## Al2TeSe4 in I4/m
r2SCAN+rVV10 results
mean atomic volume: 25.9 A^3/atom

## In8Mo(PF6)7F6 in P-1
r2SCAN meta-GGA results
mean atomic volume: 15.2 A^3/atom

## Sc4Pb2C in I4/mmm
r2SCAN meta-GGA results
mean atomic volume: 21.6 A^3/atom

## KLaSi(CN2)4 in P21212
r2SCAN+rVV10 results
mean atomic volume: 16.3 A^3/atom

## Fe3Co4Ge2 in P-3m1
r2SCAN meta-GGA results
mean atomic volume: 11.6 A^3/atom

## Mg2RhGe2 in C2/m
r2SCAN meta-GGA results
mean atomic volume: 17.8 A^3/atom

## BaTeO3 (barium tellurite) in P21/m
r2SCAN meta-GGA results
mean atomic volume: 18.8 A^3/atom
measured: volume 18.76 Å³/atom (diffraction)

## realgar (arsenic(II) sulfide) in P21/c
r2SCAN+rVV10 results
mean atomic volume: 24.7 A^3/atom
measured: volume 24.97 Å³/atom (293 K, diffraction)